At the mBEEF level, tetragonal niobium dioxide in #141 shows a density of states within about 0.2 eV of the Fermi level of 0.236 states/eV per atom and an energy relative to the I41/a structure of 81.70 meV/atom. According to PBEsol, orthorhombic YAu₄In in #65 has a density of states within about 0.2 eV of the Fermi level of 0.485 states/eV per atom. According to LDA+SOC, cubic CaNbS₃ in #221 has a density of states within about 0.2 eV of the Fermi level of 0.282 states/eV per atom. At the r²SCAN level, tetragonal UCuC₂ in #129 shows a density of states within about 0.2 eV of the Fermi level of 0.559 states/eV per atom, a spin polarisation near the Fermi level of 48.72 % and a largest spin moment on one atom of 1.010 μB. According to r²SCAN, La2CoAg in P21/m (+1.5% uniaxial strain along [010], other dimensions held) has a density of states within about 0.2 eV of the Fermi level of 0.693 states/eV per atom. At the rev-vdW-DF2 level, monoclinic Cu₂Ni₃Sn₂ in #12 (at 3 GPa) shows a density of states within about 0.2 eV of the Fermi level of 0.569 states/eV per atom. According to SG4, Ba2CuPd3Zn4 in C222 (-1% uniaxial strain along [100]) has a density of states within about 0.2 eV of the Fermi level of 0.483 states/eV per atom. At the r²SCAN level, cubic MnPtRuSn in #216 (at 4 GPa) shows a density of states within about 0.2 eV of the Fermi level of 0.269 states/eV per atom, a mean Fermi velocity of 6.175 10⁵ m/s, a spin polarisation near the Fermi level of 89.79 % and a largest spin moment on one atom of 3.923 μB. At the PBEsol level, monoclinic SrHg₂Sn₂ in #11 shows a density of states within about 0.2 eV of the Fermi level of 0.245 states/eV per atom. At the r²SCAN level, rhombohedral Hf₃Ru₄Sb in #166 shows a density of states within about 0.2 eV of the Fermi level of 0.830 states/eV per atom. At the r²SCAN level, RuMo3 in P21/m (at 12 GPa) shows a density of states within about 0.2 eV of the Fermi level of 0.840 states/eV per atom. According to optB88-vdW, tetragonal cesium tetrafluoroaurate in #123 has a density of states within about 0.2 eV of the Fermi level of 0.161 states/eV per atom. At the PBEsol level, tetragonal GdZn₂Ge₂ in #139 (on the lattice of GdCu2Ge2) shows a density of states within about 0.2 eV of the Fermi level of 0.424 states/eV per atom, a spin polarisation near the Fermi level of -21.97 % and a largest spin moment on one atom of 6.722 μB. According to HSE06, tetragonal YHf₂Al₄ in #139 (-0.8% biaxial strain in the (001) plane) has a density of states within about 0.2 eV of the Fermi level of 0.537 states/eV per atom. At the PBEsol level, orthorhombic Ti₂Pt₃Ni₃ in #47 (remark: doubtful: the average over energy may be far from the value at the Fermi level itself, and can even change the other way) shows a density of states within about 0.2 eV of the Fermi level of 0.335 states/eV per atom. At the r²SCAN level, monoclinic PdNi₃ in #12 (spins ferromagnetic) shows a density of states within about 0.2 eV of the Fermi level of 0.819 states/eV per atom, a mean Fermi velocity of 3.608 10⁵ m/s, a spin polarisation near the Fermi level of -65.66 % and a largest spin moment on one atom of 0.925 μB. At the r²SCAN level, trigonal CaScPd₂As₂ in #164 shows a density of states within about 0.2 eV of the Fermi level of 0.396 states/eV per atom. According to vdW-DF, tetragonal La₄Hf₂O in #139 has a density of states within about 0.2 eV of the Fermi level of 1.159 states/eV per atom. According to HSE12, rhombohedral Ga₂S₂Te in #166 (-3% biaxial strain in the (0001) plane) has a density of states within about 0.2 eV of the Fermi level of 0.163 states/eV per atom. According to r²SCAN, Pb2IrO4 in I4/mmm has a density of states within about 0.2 eV of the Fermi level of 0.503 states/eV per atom. According to WC, Tl5AuO2Se in P4/mmm has a density of states within about 0.2 eV of the Fermi level of 0.238 states/eV per atom. According to r2SCAN+rVV10, trigonal NbTiMoS₆ in #156 has a density of states within about 0.2 eV of the Fermi level of 0.427 states/eV per atom. At the PBEsol level, tetragonal zirconium monosulfide in #129 (+3% biaxial strain in the (110) plane, other dimensions held) shows a density of states within about 0.2 eV of the Fermi level of 0.706 states/eV per atom, a mean Fermi velocity of 4.724 10⁵ m/s, an energy relative to the unstrained cell of 29.97 meV/atom and a mean in-plane stress, positive in tension of 8.313 GPa. At the mBEEF level, orthorhombic Ti₂W₂Co₂NiPt in #65 (-1% biaxial strain in the (001) plane) shows a density of states within about 0.2 eV of the Fermi level of 0.879 states/eV per atom. At the MVS level, hexagonal tantalum diboride (-1.5% uniaxial strain along [0001], other dimensions held) shows a density of states within about 0.2 eV of the Fermi level of 0.334 states/eV per atom and a mean Fermi velocity of 8.698 10⁵ m/s. At the TM level, hexagonal BaPdP in #194 shows a density of states within about 0.2 eV of the Fermi level of 0.631 states/eV per atom. According to revTPSS, trigonal lanthanum titanium trioxide in #156 has a density of states within about 0.2 eV of the Fermi level of 0.434 states/eV per atom, a spin polarisation near the Fermi level of 99.91 % and a largest spin moment on one atom of 0.864 μB. Experimentally, LaTiO3 (orthorhombic perovskite, GdFeO3-type, Pnma) has an ordered moment of 0.57 μB (for Ti, neutron powder diffraction). According to r2SCAN+rVV10, hexagonal Ni₂B₃ in #194 has a density of states within about 0.2 eV of the Fermi level of 0.382 states/eV per atom. At the SOGGA level, mitrofanovite Pt₃Te₄ (at 0.5 GPa) shows a density of states within about 0.2 eV of the Fermi level of 0.313 states/eV per atom. According to WC, monoclinic CoNi₄Cu₃ in #10 (+1% biaxial strain in the (001) plane) has a density of states within about 0.2 eV of the Fermi level of 1.130 states/eV per atom, a spin polarisation near the Fermi level of -62.30 % and a largest spin moment on one atom of 1.730 μB. At the r²SCAN level, rhombohedral SnCd₄Se₄Te in #160 (+2.4% biaxial strain in the (0001) plane) shows a density of states within about 0.2 eV of the Fermi level of 0.126 states/eV per atom, an energy relative to the unstrained cell of 8.055 meV/atom and a mean in-plane stress, positive in tension of 2.266 GPa. At the HSE06 level, HfTi2Cr2N5 in R3m shows a density of states within about 0.2 eV of the Fermi level of 0.168 states/eV per atom, a spin polarisation near the Fermi level of -10.23 % and a largest spin moment on one atom of 2.590 μB.